First-principles data

Ag1 Cu1, (001) surface slab, about 9 Å thick, with Ni for the outermost Ag | DFT-PBEsol | largest single-site spin moment (m_max): 0.056 μB
FePS3 (iron phosphorus trisulfide) (C2/m) | rev-vdW-DF2 | largest single-site spin moment (m_max): 3.090 μB [experiment: ordered moment 4.52 μB (monoclinic layered, single crystal, for Fe, 2 K, single-crystal neutron diffraction)]
Ca1 Mn2 Sb2 (P-3m1) | DFT-PBEsol | largest single-site spin moment (m_max): 4.182 μB [experiment: ordered moment 3.38 μB (for Mn, by neutron diffraction, on a powder, where another study found 2.8 μB)]
Pb2ZrTiO6 (P4mm), N substituting for O (next to 1 Ti), 16.7% N | DFT-PBEsol (remark: doubtful) | largest single-site spin moment (m_max): 0.540 μB
Sb2 Se1 Te2, neutral vacant Sb site in a sheet, 35-atom cell | DFT-PBEsol | largest single-site spin moment (m_max): 0.055 μB
(001)-oriented wolframite-type nickel(II) tungstate surface, 9.9 Å film | DFT-PBE | largest single-site spin moment (m_max): 1.592 μB
Ir1 K4 O4 (I4/m) | r²SCAN+D3(BJ) | largest single-site spin moment (m_max): 1.171 μB
MnCr2O4 (manganese chromite) (I4_1md) | vdW-DF-cx | largest single-site spin moment (m_max): 4.240 μB
GeCrTe3 (R-3) | DFT-PBEsol | largest single-site spin moment (m_max): 3.066 μB [experiment: ordered moment 3 μB (layered van der Waals crystal, ferromagnetic, single crystal, for Cr, 10 K, magnetization)]
FeAlF5 (Immm) | DFT-HSE06 | largest single-site spin moment (m_max): 3.754 μB
I1 K1 Mg1 Ni1 O6 (P312) | DFT-PBEsol | largest single-site spin moment (m_max): 1.535 μB
double perovskite strontium nickel molybdate (I4/m) | DFT-PBEsol | largest single-site spin moment (m_max): 1.544 μB [experiment: ordered moment 1.92 μB (for Ni, 2 K, neutron powder diffraction)]